First-principles data

GGA-PBEsol run on orthorhombic IrAuRuAl (Pmmm, no. 47), at 9 GPa finished: density of states within about 0.2 eV of the Fermi level = 0.760 states/eV per atom, mean Fermi velocity = 4.165 10⁵ m/s
r²SCAN run on trigonal TaNbCN (P3m1, no. 156), +1% uniaxial strain along [1-100] finished: density of states within about 0.2 eV of the Fermi level = 0.510 states/eV per atom, mean Fermi velocity = 3.767 10⁵ m/s
LAK run on orthorhombic MnCo3 (Pmmm, no. 47) finished: density of states within about 0.2 eV of the Fermi level = 0.647 states/eV per atom, mean Fermi velocity = 3.549 10⁵ m/s, spin polarisation near the Fermi level = -60.21 %, largest spin moment on one atom = 3.307 μB [measured: Co0.75Mn0.25 (alloy, Fm-3m): ordered moment = 0.6 μB (for Co, average moment)]
r²SCAN run on Hf2Zr2TiN5 (Immm), -2% biaxial strain in the (010) plane finished: density of states within about 0.2 eV of the Fermi level = 0.314 states/eV per atom, energy relative to the unstrained cell = 19.40 meV/atom, mean in-plane stress, positive in tension = -14.22 GPa
r²SCAN run on tetragonal LaCrO2S (P4/mmm, no. 123) (remark: not the ground state) finished: density of states within about 0.2 eV of the Fermi level = 0.087 states/eV per atom, spin polarisation near the Fermi level = 95.80 %, largest spin moment on one atom = 2.746 μB
LDA run on InSbTe3 (R3m) (remark: doubtful) finished: density of states within about 0.2 eV of the Fermi level = 0.198 states/eV per atom
GGA-PBE run on C49 titanium disilicide finished: density of states within about 0.2 eV of the Fermi level = 0.271 states/eV per atom
r²SCAN run on orthorhombic PtAuGe2 (Pnnm, no. 58) finished: density of states within about 0.2 eV of the Fermi level = 0.340 states/eV per atom